DFT results

Q: What does PBEsol give for trigonal Rb2PdF6 (space group P-3m1)?
A: The V/N is 16.2 A^3/atom.
In experiments on Rb2PdF6 (Fm-3m), the volume is 17.48 Å³/atom (diffraction).

Q: What does r²SCAN give for orthorhombic AlBN2 (space group Pmc21) (under biaxial strain of -2.4% in the (100) plane)?
A: The V/N is 7.8 A^3/atom.

Q: What does PBEsol give for Al5P3As2 (space group R3m) (+1.2% biaxial strain in the (0001) plane)?
A: The V/N is 21.8 A^3/atom.

Task: estimate the r²SCAN result for Al2SnSe (space group I-42d) (+3% biaxial strain in the (110) plane).
Answer: V/N 28.1 A^3/atom